Computed values

DFT (r2SCAN) run on Bi3B7O12 (space group P-1) finished: volume per atom = 12.9 Å³/atom
DFT (r2SCAN) run on PuIr2Si2 (space group P4/nmm) finished: volume per atom = 16.8 Å³/atom
DFT (r2SCAN) run on Zr5Zn (space group P4/mmm) finished: volume per atom = 21.8 Å³/atom
DFT (r2SCAN) run on Zr3PdPt2ZnAl2 (space group Amm2) finished: volume per atom = 17.6 Å³/atom
r2SCAN+rVV10 run on ScPS4 (space group P-1) finished: volume per atom = 22.0 Å³/atom
DFT (r2SCAN) run on Hf3Ni4As4 (space group Pm) finished: volume per atom = 15.8 Å³/atom
r2SCAN+rVV10 run on C19H10AuClF4NPS (space group P-1) finished: volume per atom = 12.0 Å³/atom
DFT (r2SCAN) run on CuZnAuF6 (space group C2/c) finished: volume per atom = 13.2 Å³/atom
DFT (r2SCAN) run on Sr2Ag3Sn2 (space group C2/m) finished: volume per atom = 26.2 Å³/atom
DFT (r2SCAN) run on Ba3MoO6 (space group C2/m) finished: volume per atom = 16.9 Å³/atom
DFT (r2SCAN) run on La2CoIr3Si4 (space group P-4m2) finished: volume per atom = 17.4 Å³/atom
r2SCAN+rVV10 run on Fr2CaAt4 (space group I4/mmm) finished: volume per atom = 54.7 Å³/atom
DFT (r2SCAN) run on Sr3AuAl3Si2 (space group P-62m) finished: volume per atom = 22.9 Å³/atom
DFT (r2SCAN) run on ordered Sr0.25Ca0.75Ga (space group P4/mmm) finished: volume per atom = 25.5 Å³/atom
DFT (r2SCAN) run on BaMg5As4 (space group P-3m1) finished: volume per atom = 24.0 Å³/atom
r2SCAN+U run on Sr2VMoO6 (space group Fmm2) finished: volume per atom = 12.2 Å³/atom
r2SCAN+rVV10 run on C13H16O4S (space group P21) finished: volume per atom = 9.1 Å³/atom
DFT (r2SCAN) run on Mg3NiGa3Ge2 (space group P-62m) finished: volume per atom = 16.9 Å³/atom
r2SCAN+rVV10 run on CaAl2(NH2)8 (space group Pc) finished: volume per atom = 8.8 Å³/atom
DFT (r2SCAN) run on SrCaGe (space group Pnma) finished: volume per atom = 30.5 Å³/atom [measured: volume = 30.77 Å³/atom (diffraction)]
r2SCAN+U+rVV10 run on KMo2Br11 (space group P-1) finished: volume per atom = 29.4 Å³/atom
r2SCAN+rVV10 run on Pb2CdBr6 (space group P-3) finished: volume per atom = 31.2 Å³/atom
DFT (r2SCAN) run on SrMgRh (space group P-62m) finished: volume per atom = 23.1 Å³/atom
DFT (r2SCAN) run on Cu2AuSiS4 (space group I-42m) finished: volume per atom = 18.5 Å³/atom